{"compound": "AlP", "space_group": "P4_2/mnm, No. 136", "system": "+1.5% (100) biaxial strain, out-of-plane dimension fixed", "method": "RS-DDH", "calculated smallest direct gap [eV]": 2.490, "expt.": "unstrained AlP (zincblende, F-43m): smallest direct gap = 3.62 eV (298 K)"}
{"compound": "Be3O5Zn2", "space_group": "R3m, No. 160", "method": "vdW-DF2", "mean electron mass [m_e]": 0.58}
{"compound": "C3GeSi3Sn", "space_group": "Pmm2, No. 25", "method": "DFT (LDA)", "density of states within about 0.2 eV of the Fermi level [states/eV per atom]": 0.180}
{"compound": "SScSeY", "space_group": "Pm, No. 6", "method": "DFT-r2SCAN", "density of states within about 0.4 eV of the Fermi level [states/eV per atom]": 0.394, "highest zone-centre vibration of the computed cell [cm⁻¹]": 331.4, "energy of mixing from YScSe2 and YScS2 in the R3m structure [meV/atom]": 7.550}
{"compound": "BaMg3O4", "space_group": "Cmmm, No. 65", "method": "rigid-ion Morse (force field)", "volume [Å³/atom]": 12}
{"compound": "Fe2C", "space_group": "I4/mcm", "method": "SevenNet-l3i5 (machine-learned potential)", "volume [Å³/atom]": 9}
{"compound": "Ge2Nb2O7", "space_group": "C2/m, No. 12", "method": "DFT-r2SCAN", "hole mass (harmonic mean over directions) [m_e]": 1.192}
{"compound": "BrF3Sn2", "space_group": "Cmcm, No. 63", "method": "r²SCAN+SOC", "volume [Å³/atom]": 22}
{"compound": "Cl3RbV", "space_group": "P6_3/mmc, No. 194", "method": "PBE0", "remark": "not the ground state", "volume [Å³/atom]": 27, "expt.": "volume = 25.77 Å³/atom (diffraction)"}
{"compound": "Cd4SSeTe2", "space_group": "I-42m, No. 121", "method": "revPBE0", "elastic constant C44 [GPa]": 21.49, "Poisson's ratio (Hill average)": 0.339, "longitudinal speed of sound in a polycrystal [km/s]": 3.479, "transverse speed of sound in a polycrystal [km/s]": 1.718, "elastic Debye temperature [K]": 181.5}
{"compound": "AgSeSrTe2Y", "space_group": "Cmcm, No. 63", "method": "DFT-HSE06", "density [g/cm³]": 5.914, "mean distance to the nearest neighbour [Å]": 2.836, "lattice constant a [Å]": 4.393, "lattice constant b [Å]": 14.55, "lattice constant c [Å]": 10.87, "mean distance from Ag to its 4 nearest neighbours [Å]": 2.721}
{"compound": "Fe9Ge", "space_group": "C2/m, No. 12", "method": "PET-OMat-S (machine-learned potential)", "volume [Å³/atom]": 12}
{"compound": "Ag5Cu4", "space_group": "I4/mmm, No. 139", "method": "DFT-r2SCAN", "lowest optical phonon at the zone centre (negative if imaginary) [cm⁻¹]": 78.68}
{"compound": "Cu2Mo", "space_group": "R-3m, No. 166", "method": "DFT-HSE06", "density of states within about 0.2 eV of the Fermi level [states/eV per atom]": 0.487, "mean Fermi velocity [10⁵ m/s]": 7.686}
{"compound": "La3AlO", "space_group": "Pm-3m", "method": "MACE-MPA-0 (machine-learned potential)", "lowest optical phonon at the zone centre (negative if imaginary) [cm⁻¹]": 55.29}
{"compound": "CHfTeZr", "space_group": "P6_3mc, No. 186", "method": "PET-MAD-S 1.6 (machine-learned potential)", "bulk modulus [GPa]": 136}
{"compound": "AuPd2", "space_group": "C2/c, No. 15", "method": "DFT-r2SCAN", "shortest distance from Au to another atom [Å]": 2.791}
{"compound": "MoO4Zn", "space_group": "P2/c, No. 13", "system": "+3% [001] uniaxial strain", "method": "LDA+U", "calculated smallest direct gap [eV]": 2.729, "expt.": "unstrained MoO4Zn (wolframite, P2/c): band gap = 3.22 eV"}
{"compound": "InAl2As3", "space_group": "I-4m2", "method": "DFT-r2SCAN", "elastic Debye temperature [K]": 337.1}
{"compound": "Br3Rb", "space_group": "P-1, No. 2", "system": "constrained to the KBr3 lattice", "method": "DFT-HSE06", "mean distance to the nearest neighbour [Å]": 2.750, "mean distance from the Rb site to its 8 nearest neighbours [Å]": 3.524}
{"compound": "CaPb2Te3", "space_group": "Immm, No. 71", "method": "PET-OMat-S (machine-learned potential)", "remark": "without LO-TO splitting", "top optical phonon [cm-1]": 155}
{"compound": "Al2In2LaY", "space_group": "P-3m1, No. 164", "system": "constrained to the LaYZn2In2 lattice", "method": "DFT-HSE06", "density of states within about 0.2 eV of the Fermi level [states/eV per atom]": 0.381}
{"compound": "CaGe2IrRu", "space_group": "I-4m2, No. 119", "system": "constrained to the CaCoRuGe2 lattice", "method": "optB86b-vdW", "density of states within about 0.2 eV of the Fermi level [states/eV per atom]": 0.552}
{"compound": "GeLaPRu2", "space_group": "I4mm, No. 107", "method": "DFT-r2SCAN", "resistivity times mean free path, ρλ (along c) [10⁻¹⁶ Ω m²]": 10.46}
{"compound": "CdMg3SSeTe2", "space_group": "Cm, No. 8", "system": "P = 4 GPa", "method": "PET-MAD-S 1.6 (machine-learned potential)", "volume [Å³/atom]": 27}
{"compound": "Zr2PbGeS6Se2", "space_group": "Cm", "system": "at 4.5 GPa", "method": "PET-OMat-S+D3(BJ) (machine-learned potential)", "remark": "without LO-TO splitting", "top optical phonon [cm-1]": 505}
{"compound": "NaGaSi", "space_group": "P4/nmm", "method": "PET-OMAD-S (machine-learned potential)", "lowest optical phonon at the zone centre (negative if imaginary) [cm⁻¹]": 88.53}
{"compound": "CdMg2O4Zn", "space_group": "R3m, No. 160", "method": "PBEsol+D3(BJ)", "hole mass (harmonic mean over directions) [m_e]": 1.141}
{"compound": "GaInO3 II", "system": "+1.6% isotropic strain within the (11-20) plane", "method": "optPBE-vdW", "energy relative to the unstrained cell [meV/atom]": 4.516, "mean in-plane stress, positive in tension [GPa]": 3.971}
{"compound": "AlGeHf2Si", "space_group": "Imm2, No. 44", "method": "DFT-r2SCAN", "remark": "without LO-TO splitting", "top optical phonon [cm-1]": 431}
{"compound": "MoP2", "space_group": "C2/m, No. 12", "method": "MS0", "calculated band gap [eV]": 0.0, "expt.": "MoP2 (orthorhombic Cmc21): band gap = 0 eV (metallic, no gap)"}
{"compound": "Al3CoTa2", "space_group": "R-3m, No. 166", "system": "P = 7.5 GPa", "method": "DFT-PBEsol", "volume [Å³/atom]": 14}